Computed values

BiNO2F6 in Cmmm
functional: r2SCAN+D3(BJ)
remark: doubtful
hole mass (harmonic mean over directions): 4.066 m_e

Pd2MgO3 in No. 71
functional: r2SCAN meta-GGA
density of states within about 0.4 eV of the Fermi level: 0.450 states/eV per atom
highest zone-centre vibration of the computed cell: 459.4 cm⁻¹

PbSnZn2Mg2O8 in No. 12
functional: r2SCAN meta-GGA
mean distance from the Pb site to its 6 nearest neighbours: 2.169 Å

Cd4Mg2S3Se3 in No. 156
functional: r2SCAN+D3(BJ)-ATM
remark: doubtful: it includes the strain energy of another functional's geometry
formation energy: -1.05 eV per atom

Bi2AsN in P4/mmm
functional: HISS
remark: without LO-TO splitting
highest zone-center phonon frequency: 121 cm⁻¹

AlNi2Pd in No. 123, under 2.5 GPa
functional: PET-OMat-S (machine-learned potential)
remark: without LO-TO splitting
highest zone-center phonon frequency: 312 cm⁻¹

Li7Ni in No. 225
functional: PET-OMat-S (machine-learned potential)
formation energy: 0.07 eV per atom

AlAu2 in No. 225
functional: EAM (force field)
volume: 18.7 Å³ per atom

SnHg2GeAs4 in No. 121
functional: DFT-LDA
density of states within about 0.2 eV of the Fermi level: 0.139 states/eV per atom

SnGaNi in No. 216
functional: r2SCAN meta-GGA
lattice constant a: 5.910 Å
density: 7.953 g/cm³
mean distance to the nearest neighbour: 2.559 Å

Al4CdAs4Se in No. 160, lattice fixed to that of CdAl4As4S
functional: HSE06 hybrid DFT
calculated smallest direct gap: 2.591 eV

Al2LaC2 in No. 164
functional: r2SCAN meta-GGA
lattice constant a: 3.500 Å
lattice constant c: 6.602 Å
density: 5.143 g/cm³
mean distance to the nearest neighbour: 2.225 Å

Ni2Mo in No. 63
functional: optB88-vdW
volume: 12.3 Å³ per atom

NaInO2 in R-3m
functional: RPA@r2SCAN
formation energy: -1.93 eV per atom

Ga2ScMg in No. 123
functional: GGA-PBEsol
remark: doubtful
mean Fermi velocity: 7.675 10⁵ m/s

Zn2AgMg in No. 123
functional: SevenNet-0 (machine-learned potential)
elastic constant C44: 9.38 GPa
Poisson's ratio (Hill average): 0.423
longitudinal speed of sound in a polycrystal: 3.350 km/s
transverse speed of sound in a polycrystal: 1.222 km/s
elastic Debye temperature: 161.7 K

CoNi2In3 in P4/mmm
functional: LAK
remark: doubtful: it includes the strain energy of another functional's geometry
formation energy: 0.07 eV per atom

Nb3W3AlSn in R3
functional: MS-PBEl
formation energy: -0.08 eV per atom

Ba4H4At3Cl in No. 107
functional: optB88-vdW
volume: 30.1 Å³ per atom

Ca2ZrO4 in Pbam
functional: GGA-PBEsol
transverse speed of sound in a polycrystal: 4.084 km/s
elastic Debye temperature: 575.4 K

CdPtNiZn in I-4m2
functional: HSE06 hybrid DFT
remark: doubtful: it includes the strain energy of another functional's geometry
formation energy: -0.31 eV per atom

BaB2HfO6 in No. 148
functional: HSE06 hybrid DFT
volume: 13.0 Å³ per atom
lab value: BaB2HfO6 (R3c): volume 13.00 Å³/atom (295 K, diffraction)

CaMg2CdO4 in Cmmm, +3% biaxial strain in the (001) plane, other dimensions held
functional: DD-RSH-CAM
calculated smallest direct gap: 5.445 eV

MoCrSi4C6 in No. 156
functional: OFR2
density of states within about 0.4 eV of the Fermi level: 0.239 states/eV per atom
spin polarisation near the Fermi level: 11.35 %
largest spin moment on one atom: 2.063 μB

HfLiNO in No. 187
functional: GGA-PBEsol
remark: without LO-TO splitting
highest zone-center phonon frequency: 609 cm⁻¹

AlIn3P3Sb in No. 160
functional: r2SCAN meta-GGA
volume: 26.5 Å³ per atom

SbGa3Se4TeS in No. 8
functional: HSE06 hybrid DFT
highest zone-centre vibration of the computed cell: 328.9 cm⁻¹

LuYLi2S4 in No. 119
functional: DD-r2SCANH
calculated band gap: 3.50 eV

B4N2PAs in No. 156, under 3 GPa
functional: PET-OMat-S (machine-learned potential)
remark: without LO-TO splitting
highest zone-center phonon frequency: 941 cm⁻¹

GaV3N in No. 63
functional: HSE06 hybrid DFT
calculated band gap: 0.00 eV

Cu2HgGeTe2SSe in Cm
functional: r2SCAN+SOC
volume: 25.0 Å³ per atom

Zr6N in P-31m
functional: GGA-PBEsol
bulk modulus: 115 GPa